1. Cu2USi2 (I4/mmm): HSEsol density of states within about 0.2 eV of the Fermi energy 0.327 states/eV per atom, spin polarisation in the vicinity of the Fermi level 54.20 %, largest single-site spin moment (m_max) 2.407 Bohr magnetons; vs observed: ordered moment 2 μB (for U, neutron powder diffraction)
2. Pd5VSi (P4/mmm): r2SCAN density of states within about 0.2 eV of the Fermi energy 0.320 states/eV per atom, spin polarisation in the vicinity of the Fermi level 55.89 %, shear modulus (VRH average) 76.68 GPa, E_Hill 201.7 GPa, stiffness matrix element C11 264.9 GPa, stiffness matrix element C12 153.6 GPa
3. NiZrAs (Cmcm), +1.6% biaxial strain in the (001) plane: r2SCAN density of states within about 0.2 eV of the Fermi energy 0.790 states/eV per atom
4. Ga5CoU (P4/mmm), +1.5% biaxial strain in the (001) plane, other dimensions held: LDA density of states within about 0.2 eV of the Fermi energy 0.642 states/eV per atom, strain energy 6.558 meV atom⁻¹, avg. in-plane stress (+ = tension) 4.181 GPa
5. AlSc2B2N5 (R3m), at 1.5 GPa: SCAN density of states within about 0.2 eV of the Fermi energy 0.410 states/eV per atom
6. TaV5 (P-62m): LDA density of states within about 0.2 eV of the Fermi energy 1.655 states/eV per atom
7. Nb3IrPdIn3 (P-6): MS-B86bl density of states within about 0.2 eV of the Fermi energy 0.689 states/eV per atom
8. Os2B3 (P6_3/mmc): PBEsol density of states within about 0.2 eV of the Fermi energy 0.181 states/eV per atom, shear modulus (VRH average) 209.8 GPa, E_Hill 526.2 GPa, stiffness matrix element C11 549.9 GPa, stiffness matrix element C12 215.8 GPa, stiffness matrix element C33 897.1 GPa
9. Ir8Mo (I4/mmm): PBEsol density of states within about 0.2 eV of the Fermi energy 0.781 states/eV per atom, shear modulus (VRH average) 237.4 GPa, E_Hill 588.5 GPa, stiffness matrix element C11 716.2 GPa, stiffness matrix element C12 152.4 GPa, stiffness matrix element C13 257.5 GPa
10. Ge9Sn (I-4), +1.6% biaxial strain in the (001) plane, other dimensions held: PBEsol density of states within about 0.2 eV of the Fermi energy 0.027 states/eV per atom, strain energy 5.348 meV atom⁻¹, avg. in-plane stress (+ = tension) 2.223 GPa
11. V5Ta4 (P-3m1), on the lattice of Ta4Nb5: r2SCAN density of states within about 0.2 eV of the Fermi energy 1.215 states/eV per atom, spin polarisation in the vicinity of the Fermi level -64.56 %, largest single-site spin moment (m_max) 1.669 Bohr magnetons
12. tin sesquiselenide (R-3m), on the lattice of Sn2Te3: rVV10 (remark: doubtful) density of states within about 0.2 eV of the Fermi energy 0.259 states/eV per atom
13. InFeSc2 (P4/mmm): LDA density of states within about 0.2 eV of the Fermi energy 0.420 states/eV per atom, mean carrier speed at the Fermi energy 4.333 10⁵ m/s
14. ScHf2N (P6_3/mmc), -3% biaxial strain in the (10-10) plane: PBEsol density of states within about 0.2 eV of the Fermi energy 0.989 states/eV per atom, strain energy 27.94 meV atom⁻¹, avg. in-plane stress (+ = tension) -9.073 GPa
15. Ni2ZrSi2 (I4/mmm), +1% biaxial strain in the (001) plane: TM density of states within about 0.2 eV of the Fermi energy 0.560 states/eV per atom, strain energy 1.692 meV atom⁻¹, avg. in-plane stress (+ = tension) 2.388 GPa
16. NbTiMoS6 (P3m1), +2% biaxial strain in the (0001) plane, other dimensions held: r2SCAN+rVV10 (remark: doubtful: the average over energy may be far from the value at the Fermi level itself, and can even change the other way) density of states within about 0.2 eV of the Fermi energy 0.524 states/eV per atom
17. Ni2CuIn2 (P-3m1), -1.5% biaxial strain in the (0001) plane: r2SCAN density of states within about 0.2 eV of the Fermi energy 0.562 states/eV per atom, strain energy 4.822 meV atom⁻¹, avg. in-plane stress (+ = tension) -3.213 GPa
18. CuAgBaSb2 (P4/nmm): PBEsol density of states within about 0.2 eV of the Fermi energy 0.365 states/eV per atom, shear modulus (VRH average) 28.75 GPa, E_Hill 75.28 GPa, stiffness matrix element C11 95.46 GPa, stiffness matrix element C12 49.05 GPa, stiffness matrix element C13 51.60 GPa
19. Ni2Nb3 (P6_3/mmc), +2.25% shear strain between [11-20] and [0001]: r2SCAN+rVV10 density of states within about 0.2 eV of the Fermi energy 1.102 states/eV per atom, strain energy 1.967 meV atom⁻¹, shear component of the stress tensor 1.686 GPa
20. Cu2TeS (Cmc21): HSE06 density of states within about 0.2 eV of the Fermi energy 0.096 states/eV per atom
21. Tl3Ti2 (Fdd2), +2.4% shear strain between [001] and [010]: r2SCAN density of states within about 0.2 eV of the Fermi energy 0.649 states/eV per atom, strain energy 1.313 meV atom⁻¹, shear component of the stress tensor 0.813 GPa
22. Pd3Mn2Ge (P-3m1), at 6 GPa: PBEsol density of states within about 0.2 eV of the Fermi energy 0.508 states/eV per atom, spin polarisation in the vicinity of the Fermi level -27.03 %, stiffness matrix element C11 278.8 GPa, stiffness matrix element C12 164.8 GPa, stiffness matrix element C13 127.7 GPa, stiffness matrix element C33 320.0 GPa
23. Al4CuNiRh2 (Amm2), at 10 GPa: HSE06 density of states within about 0.2 eV of the Fermi energy 0.252 states/eV per atom
24. scandium monosulfide (P6_3/mmc): PBEsol density of states within about 0.2 eV of the Fermi energy 0.586 states/eV per atom, mean carrier speed at the Fermi energy 4.083 10⁵ m/s, shear modulus (VRH average) 69.61 GPa, E_Hill 172.4 GPa, stiffness matrix element C11 174.5 GPa, stiffness matrix element C12 56.66 GPa